First-principles data

Sc2NiAl [Pmm2, no. 25]
functional: PET-OMat-S (machine-learned potential)
shear modulus (Hill average): 32.30 GPa
Young's modulus (Hill average): 85.02 GPa
Poisson's ratio (Hill average): 0.316
longitudinal speed of sound in a polycrystal: 5.420 km/s
transverse speed of sound in a polycrystal: 2.810 km/s
elastic Debye temperature: 358.5 K

silver antimony telluride [Pnma, no. 62]
functional: HSE06 hybrid DFT
calculated smallest direct gap: 1.374 eV

SnSSe [I212121]
functional: GLLB-SC
calculated smallest direct gap: 3.013 eV

InAsS [P21/m], +0.8% uniaxial strain along [100]
functional: DFT-LDA
remark: without LO-TO splitting
highest zone-center phonon: 284 cm⁻¹

SrZn2O3 [Immm, no. 71]
functional: r2SCAN+D4
formation energy: -2.10 eV per atom

GaBP2 [P-4m2, no. 115], ε_[001] = -0.5%, uniaxial
functional: optPBE-vdW
calculated smallest direct gap: 0.895 eV

Hf3TiCN3 [Amm2, no. 38]
functional: MACE-MPA-0 (machine-learned potential)
lowest optical phonon at the zone centre (negative if imaginary): 88.26 cm⁻¹

chalcopyrite magnesium silicon arsenide
functional: evGW0@r2SCAN
calculated band gap: 1.86 eV
experiment: band gap 1.83 eV

calcium orthostannate [Imma, no. 74]
functional: rev-vdW-DF2
volume: 15.2 Å³ per atom
experiment: Ca2SnO4 (Pbam): volume 13.02 Å³/atom (diffraction)

La2Cu2GeAl [P-6m2, no. 187]
functional: r2SCAN meta-GGA
volume: 22.9 Å³ per atom

nitrosyl fluoride [P212121, no. 19], 4.5 GPa
functional: rVV10
remark: doubtful: the cells may differ in a second way, such as a distortion that only some of them made, so their differences needn't come from the stated change; without LO-TO splitting
highest zone-center phonon: 2055 cm⁻¹

NbV2Ga3 [C2/m, no. 12]
functional: DFT (PBEsol)
density of states within about 0.2 eV of the Fermi level: 0.655 states/eV per atom
shear modulus (Hill average): 63.29 GPa
Young's modulus (Hill average): 168.2 GPa
Poisson's ratio (Hill average): 0.329
longitudinal speed of sound in a polycrystal: 5.642 km/s
transverse speed of sound in a polycrystal: 2.851 km/s

Ca4Al3GaAs4O4 [P1, no. 1]
functional: HLE16
mean electronic relative permittivity: 5.653
long-wavelength refractive index (mean over directions): 2.377

BaSr5Ni2O8 [C2, no. 5]
functional: PET-OMat-S (machine-learned potential)
transverse speed of sound in a polycrystal: 2.757 km/s
elastic Debye temperature: 359.4 K

tetragonal Mn3Ga, ε_[001] = +1%, uniaxial
functional: r2SCAN meta-GGA
calculated band gap: 0.00 eV
experiment: unstrained Mn3Ga (tetragonal DO22, I4/mmm): band gap 0 eV (a metal, no gap)

zinc germanate [I-42m, no. 121], keeping the Zn2SiO4 lattice
functional: r2SCAN0
calculated band gap: 5.19 eV
experiment: unstrained Zn2GeO4 (R-3): band gap 4.68 eV